When hexagonal Bi1 In1 Pt2 (P-6m2, #187) is calculated with DFT (r2SCAN), the net moment is 0.00 μB per atom. We ran DFT (r2SCAN) on tetragonal O4 Pd2 Th1 (I4_1/a, #88) and found that its net moment is 0.00 μB per atom. When Ni9SiSb2 (P-3m1) is calculated with DFT (r2SCAN), the net moment is 0.00 μB per atom. When monoclinic Ge2 Ru1 (C2/m, #12) is calculated with DFT (r2SCAN), the net moment is 0.00 μB per atom. We ran r2SCAN+rVV10 on tetragonal Ca2 Pb1 Sn1 Te4 (I-4m2, #119) and found that its net moment is 0.00 μB per atom. We ran r2SCAN+rVV10 on rhombohedral Li1 O6 Ta1 Te1 (R3, #146) and found that its net moment is 0.00 μB per atom. When tetragonal Cu4 Na1 Se3 (P4/mmm, #123) is calculated with DFT (r2SCAN), the net moment is 0.00 μB per atom. We ran DFT (r2SCAN) on tetragonal In3 Tl1 (P4/mmm, #123) and found that its net moment is 0.00 μB per atom. When Li4Sr3Ge2N6 (C2/m) is calculated with r2SCANh, the net moment is 0.00 μB per atom. We ran DFT (r2SCAN) on rhombohedral Co4 La1 Th1 (R3m, #160) and found that its net moment is 0.00 μB per atom. When trigonal Cd1 Li2 O2 (P-3m1, #164) is calculated with hybrid DFT (HSE06), the net moment is 0.00 μB per atom. When monoclinic O9 Sb4 Zn1 (P2/c, #13) is calculated with DFT (r2SCAN), the net moment is 0.00 μB per atom. We ran hybrid DFT (HSE06) on MgO (Fm-3m) and found that its net moment is 0.00 μB per atom. When monoclinic Ir5 La7 (C2/m, #12) is calculated with optB86b-vdW, the net moment is 0.00 μB per atom. We ran r2SCAN+rVV10 on perovskite LaYO3 and found that its net moment is 0.00 μB per atom. We ran hybrid DFT (HSE06) on zircon-type CaCrO4 and found that its net moment is 0.00 μB per atom. When rhombohedral N2 Na1 Ta1 (R-3m, #166) is calculated with DFT (r2SCAN), the net moment is 0.00 μB per atom. We ran DFT (r2SCAN) on triclinic Au4 Mg1 Pd7 (P-1, #2) and found that its net moment is 0.00 μB per atom. When monoclinic Ca2 O5 U1 (P2_1/c, #14) is calculated with HSEsol, the net moment is 0.00 μB per atom. When orthorhombic Ag2 Ga1 Zn1 (Imm2, #44) is calculated with DFT (r2SCAN), the net moment is 0.00 μB per atom. We ran r2SCAN+rVV10 on trigonal Na1 Rh1 Te2 (P-3m1, #164) and found that its net moment is 0.00 μB per atom. When Mn7SiO12 (I41/acd) is calculated with DFT (r2SCAN), the net moment is 1.45 μB per atom. When orthorhombic Cu3 In1 O6 (Cmmm, #65) is calculated with DFT (r2SCAN), the net moment is 0.00 μB per atom. When PbSb2O6-type MnSb2O6 is calculated with r2SCAN+U, the net moment is 0.00 μB per atom. In experiments on it, the saturation moment per atom is 0.5444 μB (powder, in a saturating field, 2.4 K, pulsed-field magnetisation up to 25 T).